Computed values

According to r²SCAN, Mn5Co6Al (P-3m1) has a formation energy of -0.20 eV/atom.

According to r²SCAN, Mn3Co2RhAs3 (Amm2) has a formation energy of -0.36 eV/atom.

At the r²SCAN level, the zirconium nitride Zr5N2 (C2/c) shows a density of 6.62 g/cm³, an energy above competing phases of 17 meV/atom, a cohesive energy of 6.60 eV/atom and a states at Fermi level of 0.58 per eV per atom.

At the the study of a defect (r²SCAN, against HSE06's band edges) level, interstitial Rh in Sc2Se2S (C2/m) shows a defect's formation energy in mid-gap, under the growth that favours it of 1.11 eV and an interstitial's formation energy in mid-gap, from its element of 1.11 eV.

As measured, In4(P2S6)3 (P21/c) has a density of 3.24 g/cm³ (low-temperature monoclinic, single crystal). At the r²SCAN+rVV10 level, In4(P2S6)3 (P2_1/c) shows a density of 3.23 g/cm³, an energy above competing phases of -48 meV/atom and a cohesive energy of 3.61 eV/atom.

At the r²SCAN+U level, the (110) face of zinc tungsten molybdenum oxide Zn16W7MoO32 (C2) shows a surface energy of 0.41 J/m2.

According to r²SCAN+rVV10, CrSiSe3 (R-3) has a largest atomic moment of 2.91 μB, a magnetisation of 0.00 T and a lead of parallel spins over the best other order of -5 meV per magnetic atom.

According to r²SCAN, Hg5In2S8 (C2) has a volume of 26.2 Å³/atom.

According to r²SCAN, the samarium rhodium hydride SmRhH3 (Cmcm) has a formation energy of -0.68 eV/atom.

At the r²SCAN level, Mg3TeO6 (R-3) shows a volume of 10.9 Å³/atom.

At the RPBE level, the (301) face of CrPd8 intermetallic (I4/mmm) shows an adsorption energy of H by RPBE of -0.45 eV.

At the r²SCAN+rVV10 level, a PbGe2I6(0001) slab (R-3m) shows an ionization potential of 6.13 eV.

When Cs2CoSiO4 (Cmc21) is measured, the volume is 18.46 Å³/atom (diffraction). According to r²SCAN+U, Cs2CoSiO4 (Cmc21) has a volume of 18.6 Å³/atom.

According to r²SCAN+rVV10, half-Heusler ScPtSb (F-43m) has a bulk modulus of 128 GPa.

At the G0W0 with spin-orbit coupling level, the barium magnesium oxide BaMgO2 (Cmcm) shows a calculated band gap of 5.57 eV.

At the GGA-PBEsol level, PbPa15N16 (Im-3m) shows a volume of 14.9 Å³/atom.

At the HSE06 with spin-orbit coupling where it matters, over all directions level, SnSe15O32 (Cm) (carriers: electrons) shows an electron effective mass of 1.89 m_e.

At the r²SCAN level, the (001) surface of TaAs (I41md) shows a surface energy of 2.32 J/m2.

According to HSE, Ag2MgGeO4 (I-4) has a mass that the first step gives off as O2 of 4.2 %.

At the HSE level, the bismuth tantalum oxide Bi3TaO7 (C222_1) shows a calculated band gap of 3.42 eV.

At the r²SCAN level, A15 Nb3Sn (Pm-3n) (remark: the magnetic order is undecided) shows a largest atomic moment of 0.10 μB, a magnetisation of 0.08 T, a size of the spin polarisation at Fermi level of 19 % and a lead of parallel spins over the best other order of 1.9 meV per magnetic atom.

At the r²SCAN+rVV10 level, Cs4TlBi3 intermetallic (P2_1/c) shows a volume of 45.7 Å³/atom.

At the r²SCAN+rVV10 level, the (10-10) surface of InAlSe3 (P61) shows a surface energy of 0.54 J/m2.

At the r²SCAN level, the (130) surface of Hf4AlC2 (Cmcm) shows a surface energy of 1.95 J/m2.

At the r²SCAN level, BaTm2O4 (Cmcm) shows a shear modulus of 65 GPa and a Young's modulus of 168 GPa.

According to r²SCAN, a Hf2GeP(10-10) slab (P6_3/mmc) has a work function of 4.25 eV.

According to HSE, Sc3TaO7 (Cmcm) has a formation energy of -3.36 eV/atom.

At the r²SCAN level, the lanthanum palladium germanide LaPd2Ge (Pnma) shows a shear modulus of 30 GPa and a Young's modulus of 83 GPa.

According to HSE, Mg5ZnN4 (Pmmn) has a calculated least direct gap of 2.13 eV.

According to HSE, Cu2ZnSiTe3S (Cm) has a magnetic moment of 0.00 μB/atom.

At the r²SCAN level, a neutral Si vacancy (V(Si)) in Ti5Si2C3 MAX phase shows a change of the net moment by a vacancy of 0.11 μB.

Experiment gives Ca3Al2O6 (Pa-3) a density of 3.04 g/cm³ (293 K). At the r²SCAN level, the calcium aluminum oxide Ca3Al2O6 (P1) shows a density of 2.83 g/cm³, an energy above competing phases of 61 meV/atom and a cohesive energy of 6.00 eV/atom.